Formula	Symmetry	measured	Method	Result
cubic strontium nickel tungstate	-	Sr2NiWO6 (I4/m): ordered moment 1.9 μB (for Ni, give or take 0.2, at 1.5 K, by neutron diffraction, on a powder)	r2SCAN+U	largest local spin moment inside an integration sphere 1.71 Bohr magnetons
FeAlO(PO₄)	P2₁/c	-	r2SCAN+U	largest local spin moment inside an integration sphere 3.41 Bohr magnetons; average spin splitting in the highest 1 eV of occupied states 0.003 eV; splitting between spin-up and spin-down bands averaged over the bottom 1 eV of empty states 0.003 eV; energy difference E_non-AM − E_AM between the most stable non-altermagnetic and altermagnetic orders 0.0 meV per magnetic atom
Cs₂MnTe₂ (cesium manganese telluride)	Ibam	-	r2SCAN+rVV10	largest local spin moment inside an integration sphere 4.33 Bohr magnetons
Li2CoSn3O8	R-3m	-	r2SCAN+U	largest local spin moment inside an integration sphere 2.62 Bohr magnetons
La-Cu-Sn compound La₂CuSn₂	C2/m	-	r2SCAN	largest local spin moment inside an integration sphere 0.24 Bohr magnetons
Sc-Co-Ga compound Sc₃CoGa₃	C2/m	-	r2SCAN	largest local spin moment inside an integration sphere 1.24 Bohr magnetons
CaVF5	P21/c	-	r2SCAN+U	largest local spin moment inside an integration sphere 1.50 Bohr magnetons; average spin splitting in the highest 1 eV of occupied states 0.001 eV; splitting between spin-up and spin-down bands averaged over the bottom 1 eV of empty states 0.003 eV; energy difference E_non-AM − E_AM between the most stable non-altermagnetic and altermagnetic orders 0.0 meV per magnetic atom
RuIrO4	Cmmm	-	r2SCAN	largest local spin moment inside an integration sphere 0.51 Bohr magnetons
Mo2CoNi6	C2/m	-	r2SCAN	largest local spin moment inside an integration sphere 1.36 Bohr magnetons
Mn2InO5	Cmcm	-	r2SCAN+U	largest local spin moment inside an integration sphere 3.05 Bohr magnetons; energy difference E_non-AM − E_AM between the most stable non-altermagnetic and altermagnetic orders -22 meV per magnetic atom
Li₂CoW₂O₈ (lithium cobalt tungsten oxide)	P1̄	-	r2SCAN+U	largest local spin moment inside an integration sphere 2.61 Bohr magnetons
FeVO₄ (iron(III) vanadate)	Pnc2	FeVO4 (P-1): ordered moment 4.51 μB (for Fe, the largest of three sites, along the ellipse's major axis, at 2 K, by neutron diffraction)	r2SCAN+U	largest local spin moment inside an integration sphere 3.96 Bohr magnetons; average spin splitting in the highest 1 eV of occupied states 0.055 eV; splitting between spin-up and spin-down bands averaged over the bottom 1 eV of empty states 0.042 eV; energy difference E_non-AM − E_AM between the most stable non-altermagnetic and altermagnetic orders -0.2 meV per magnetic atom
Ba₃CaPu₂O₉ (barium calcium plutonium oxide)	P321	-	r2SCAN+U	largest local spin moment inside an integration sphere 2.73 Bohr magnetons; energy difference E_non-AM − E_AM between the most stable non-altermagnetic and altermagnetic orders -3.5 meV per magnetic atom
KInVCl6	P-31c	-	r2SCAN+U+rVV10	largest local spin moment inside an integration sphere 2.47 Bohr magnetons
Nb₂WFe₅B₂ (niobium tungsten iron boride)	P4/mbm	-	r2SCAN	largest local spin moment inside an integration sphere 1.40 Bohr magnetons; energy difference E_non-AM − E_AM between the most stable non-altermagnetic and altermagnetic orders -1.0 meV per magnetic atom
FeRhIr3B3	Pmmm	-	r2SCAN	largest local spin moment inside an integration sphere 3.36 Bohr magnetons